Na2CsNbO4 [I-42m], -3% biaxial strain in the (001) plane
functional: DFT (LDA)
energy relative to the unstrained structure: 10.62 meV/atom
mean in-plane stress (negative in compression): -3.370 GPa

1T-PtS2 [P-3m1, no. 164], +3% biaxial strain in the (10-10) plane
functional: r2SCAN+D3(BJ)
atomic volume: 19.4 Å3/atom
measured: unstrained PtS2 (P-3m1): volume 18.26 Å³/atom (diffraction)

CaZr2Pd2 [I4/mmm, no. 139]
functional: DFT-r2SCAN
heat of formation: -0.43 eV/atom

MoRu2 [C2/c, no. 15]
functional: AM05
N(E) within ~0.2 eV of E_F: 0.827 states/eV per atom

Zn5AuCu2 [I4/mmm]
functional: WC
remark: doubtful: it includes the strain energy of another functional's geometry
heat of formation: -0.11 eV/atom

V2W2CN3 [Pmm2]
functional: DFT-HSE06
computed band-gap energy: 0.00 eV

BiSbSe2Te [P21/m, no. 11], at 1 GPa
functional: r2SCAN+D3(BJ)
atomic volume: 29.2 Å3/atom

rhombohedral Sb2Te3 [R-3m, no. 166], +1.6% uniaxial strain along [1-100], other dimensions held
functional: HSE06+D3(BJ)
energy relative to the unstrained structure: 2.540 meV/atom
applied uniaxial stress (σ > 0 for tension): 1.641 GPa

CsI2 [C2/m, no. 12], +2% biaxial strain in the (100) plane
functional: DFT-HSE06
computed minimum direct energy gap: 2.407 eV

InGa3Al4Sb8 [R3m, no. 160]
functional: DFT-HSE06
computed band-gap energy: 0.84 eV

AgH4MoNSe4 [I-4, no. 82], on the lattice of AgH4MoNS4
functional: PET-OMAD-S+D3(BJ) (machine-learned potential)
remark: without LO-TO splitting
top zone-centre optical mode: 3188 cm⁻¹

VNiPt2 [P4/mmm, no. 123]
functional: DFT-PBEsol
heat of formation: -0.41 eV/atom

ZnGeO3 [Amm2], +2.4% uniaxial strain along [010], other dimensions held
functional: AK13
average ε_∞: 2.897
orientationally averaged refractive index in the long-wavelength limit: 1.702

KBaSeCl [P4/mmm, no. 123]
functional: DFT-PBEsol
remark: doubtful: two programs disagree under PBEsol
c-axis κ_lat at 300 K: 2.724 W/m-K

GaN [R3m, no. 160], +1.6% biaxial strain in the (0001) plane, other dimensions held
functional: DFT-PBEsol
static dielectric constant ε_0: 11.1
measured: unstrained GaN (wurtzite, P63mc): static permittivity 9

WRu3 [Pmm2, no. 25]
functional: DFT-HSE06
remark: doubtful: it includes the strain energy of another functional's geometry
energy difference ΔE with respect to the P63/mmc phase: 60.33 meV/atom

NbCoMo4 [Cmm2], +0.8% biaxial strain in the (001) plane
functional: PET-MAD-S 1.6 (machine-learned potential)
remark: without LO-TO splitting
top zone-centre optical mode: 226 cm⁻¹

ordered PtSe1.5Te0.5 [P3m1, no. 156]
functional: BEEF-vdW
computed band-gap energy: 0.00 eV

HfO2 [Pca21], -3% biaxial strain in the (001) plane
functional: PET-OMAD-S (machine-learned potential)
lattice thermal conductivity (κ_xx + κ_yy + κ_zz)/3 at 300 K: 13.11 W/m-K
average lattice thermal conductivity of the isotopically pure crystal at 300 K: 13.16 W/m-K
measured: unstrained HfO2 (phase not stated): thermal conductivity 1.14 W/(m K) (298 to 698 K)

Sn2GeSi [C2], -1.2% uniaxial strain along [100]
functional: DFT-r2SCAN
energy relative to the unstrained structure: 1.284 meV/atom
applied uniaxial stress (σ > 0 for tension): -1.247 GPa

CaAg2Se2 [P-3m1]
functional: DFT-HSE06
computed minimum direct energy gap: 1.476 eV

ordered KSe0.75S0.25 [P3m1, no. 156]
functional: DFT-PBEsol
remark: without LO-TO splitting
top zone-centre optical mode: 354 cm⁻¹

Ga2AlP3 [I-4m2, no. 119]
functional: DSH
computed minimum direct energy gap: 2.641 eV

antifluorite Li2Te [Fm-3m, no. 225], -0.5% biaxial strain in the (001) plane
functional: PBEsol+D3(BJ)
remark: without LO-TO splitting
top zone-centre optical mode: 339 cm⁻¹

LaSe2 [Immm, no. 71]
functional: DFT-PBEsol
remark: without LO-TO splitting
top zone-centre optical mode: 278 cm⁻¹

Ta6As5P [P-62m, no. 189]
functional: DFT-HSE06
elastic tensor component C33: 412.8 GPa
elastic tensor component C44: 202.4 GPa
Poisson's ratio (Hill): 0.240
longitudinal sound velocity v_l (polycrystalline): 5.436 km s⁻¹
polycrystalline transverse sound velocity: 3.177 km s⁻¹
Debye temperature (elastic): 408.6 K

Li2CdPbO4 [I-42m]
functional: SevenNet-0 (machine-learned potential)
remark: doubtful: it relaxed to a cell whose proportions differ from the given one's by over 8%
atomic volume: 14.0 Å3/atom

TaW2Mo2C5 [P3m1, no. 156]
functional: DFT-HSE06
N(E) within ~0.2 eV of E_F: 0.213 states/eV per atom

MgCdZn2Te4 [I-42m, no. 121]
functional: PET-OMAD-S (machine-learned potential)
Voigt–Reuss–Hill shear modulus: 17.21 GPa
E_Hill: 45.41 GPa
elastic tensor component C11: 55.86 GPa
elastic tensor component C12: 33.46 GPa
elastic tensor component C13: 35.15 GPa
elastic tensor component C33: 58.44 GPa

HfZrRuZn [I4/mmm, no. 139]
functional: PET-MAD-S 1.6 (machine-learned potential)
elastic tensor component C44: 47.19 GPa
Poisson's ratio (Hill): 0.351
longitudinal sound velocity v_l (polycrystalline): 4.210 km s⁻¹
polycrystalline transverse sound velocity: 2.015 km s⁻¹
Debye temperature (elastic): 259.2 K

NaCl-type MgSe
functional: DFT (LDA)
remark: without LO-TO splitting
top zone-centre optical mode: 197 cm⁻¹

BaYSb [P4/nmm, no. 129], on the lattice of BaCaSb
functional: DFT-PBEsol
remark: doubtful
basal-plane ρ_e-ph at 300 K: 208.7 micro-ohm cm
300 K lattice-scattering resistivity along c: 194.6 micro-ohm cm
electron-phonon interaction constant lambda: 0.765
electron mean free path λ (300 K): 1.581 nm